DFT results

revPBE run on rock salt ScSb (Fm-3m) finished: energy of formation = -0.94 eV per atom [lab value: formation enthalpy -224 kJ/mol (298 K, direct synthesis calorimetry)]
PET-OMat-S (machine-learned potential) run on NiCu7 (Fm-3m) finished: bulk modulus = 152 GPa
SevenNet-0 (machine-learned potential) run on monoclinic MnFe2CoB2 (Cm), biaxial ε∥ = +0.8%, (001) plane finished: energy relative to the unstrained cell = 1.098 meV/atom, mean in-plane stress, positive in tension = 2.452 GPa
MACE-MPA-0 (machine-learned potential) run on monoclinic Ta2Nb4C3 (Cm) finished: elastic Debye temperature = 431.3 K
DFT (PBE) run on monoclinic RhSi (P2_1/c), biaxial ε∥ = -0.5%, (100) plane finished: lattice constant a = 4.638 Å, lattice constant b = 4.584 Å, lattice constant c = 5.608 Å, density = 8.050 g/cm³, mean distance to the nearest neighbour = 2.417 Å, shortest distance from Si to its first shell of neighbours = 2.417 Å [lab value: RhSi (P21/c): a = 4.588, b = 4.568, c = 5.535 Å (on the paper's own axes); unstrained RhSi (B20, P213): density 8.5 g/cm³ (X-ray density)]
PW91 run on cubic LuAuSn (F-43m), P = 3 GPa finished: volume = 23.8 Å³ per atom [lab value: LuAuSn (F-43m) at ambient pressure: volume 23.58 Å³/atom (diffraction)]
r2SCAN meta-GGA run on orthorhombic In6P5As (C222), biaxial ε∥ = +1.2%, (001) plane finished: hole mass (harmonic mean over directions) = 0.134 m_e, energy relative to the unstrained cell = 2.043 meV/atom, mean in-plane stress, positive in tension = 1.049 GPa
vdW-DF2 run on orthorhombic ordered W0.5Mo0.5O3 (Pmma), ordering with Pmma symmetry, 33% of pairs unlike finished: volume = 14.9 Å³ per atom
PET-OMat-S (machine-learned potential) run on tetragonal Cd4S2TeSe (P-4m2) finished: volume = 29.5 Å³ per atom
DFT (PBE) run on Cs2MoZnF6 (Fm-3m) finished: energy of formation = -2.29 eV per atom
r2SCAN meta-GGA run on rhombohedral ordered Ta0.4Nb0.6C (R-3m) finished: energy of formation = -0.71 eV per atom
SevenNet-l3i5 (machine-learned potential) run on RuCrCN (P63mc) (remark: without LO-TO splitting) finished: top optical phonon = 673 cm⁻¹
r2SCAN meta-GGA run on Pb2SSe (P4/mmm), at 2 GPa finished: change in volume = -3.367 %
r2SCAN meta-GGA run on orthorhombic WCo7 (Pmm2) (remark: doubtful: it includes the strain energy of another functional's geometry) finished: energy of formation = 0.12 eV per atom
DFT (PBE) run on SrAl2PbO6 (Imm2) finished: energy of formation = -2.26 eV per atom
DFT (PBE) run on hexagonal LaRu3Si2 (P6/mmm), P = 4 GPa finished: change in volume = -2.202 %
MACE-MPA-0 (machine-learned potential) run on trigonal GeSiCSn (P3m1), +3.6% axial strain in the [0001] direction finished: energy relative to the unstrained cell = 9.205 meV/atom, uniaxial stress, positive in tension = 4.124 GPa
PBEsol+D3 run on tetragonal ordered CdS0.5Se0.5 (P4/mmm), -1.6% axial strain in the [001] direction finished: energy relative to the unstrained cell = 2.351 meV/atom, uniaxial stress, positive in tension = -2.384 GPa
r2SCAN meta-GGA run on alpha-Ta5Si3 (I4/mcm), biaxial ε∥ = +1%, (110) plane finished: strain normal to the (110) plane = -0.684 %
GW (G0W0@PBE) run on monoclinic ordered SnS0.5Se0.5 (P2_1/m) finished: calculated band gap = 0.86 eV
GFN1-xTB (tight binding) run on 2H-SiC (P63mc), +1.2% biaxial strain in the (10-10) plane finished: hole mass (harmonic mean over directions) = 1.029 m_e, energy relative to the unstrained cell = 4.572 meV/atom, mean in-plane stress, positive in tension = 5.339 GPa [lab value: unstrained SiC (α, hexagonal, P63mc): hole mass 1 m_e]
DFT (PBEsol) run on rhombohedral GeTe finished: volume = 26.2 Å³ per atom [lab value: GeTe (Fm-3m): volume 27.27 Å³/atom (diffraction)]
MACE-MPA-0 (machine-learned potential) run on PdPt3GeSi (Pmma) finished: bulk modulus = 182 GPa
GFN1-xTB (tight binding) run on trigonal Nb3ReS4Se4 (P3m1), biaxially strained by +2% in the (0001) plane, cell otherwise fixed (remark: doubtful: it relaxed to a cell whose proportions differ from the given one's by over 8%) finished: density of states within about 0.4 eV of the Fermi level = 0.921 states/eV per atom, energy relative to the unstrained cell = 5.198 meV/atom, mean in-plane stress, positive in tension = 2.169 GPa
DFT (PBEsol) run on TaMnGe4 (C2/m), -1.2% uniaxial strain along [010] finished: volume = 14.7 Å³ per atom
DFT (PBE) run on orthorhombic ordered Si0.5Ge0.5 (Amm2), biaxial ε∥ = +2.4%, (100) plane finished: lowest optical phonon at the zone centre (negative if imaginary) = 79.75 cm⁻¹
DFT-LDA run on HfNbIr2O8 (C2/m), +2% uniaxial strain along [001] finished: density of states within about 0.4 eV of the Fermi level = 0.319 states/eV per atom
r²SCAN+rVV10 run on trigonal HfSSe (P3m1) finished: volume = 23.7 Å³ per atom
DFT (PBEsol) run on YSc2In2N5 (R-3m), -1% biaxial strain in the (11-20) plane finished: hole mass (harmonic mean over directions) = 0.414 m_e, energy relative to the unstrained cell = 3.262 meV/atom, mean in-plane stress, positive in tension = -4.038 GPa
DFT (PBE) run on zinc-blende GaSb (F-43m), -3% uniaxial strain along [111] finished: calculated band gap = 0.00 eV [lab value: unstrained GaSb (zinc blende, F-43m): band gap 0.72 eV (300 K, optical absorption)]
rev-vdW-DF2 run on hexagonal PbHgSSe (P6_3mc) finished: hole mass (harmonic mean over directions) = 1.525 m_e
DFT (PBE) run on pyrochlore La2Hf2O7 (Fd-3m) finished: density = 7.807 g/cm³, mean distance to the nearest neighbour = 2.170 Å, lattice constant a = 10.83 Å, mean distance from the La site to its 8 nearest neighbours = 2.576 Å [lab value: density 7.84 g/cm³ (pyrochlore), a = 10.764 Å (pyrochlore, powder, calcined at 1300 °C, synchrotron XRD)]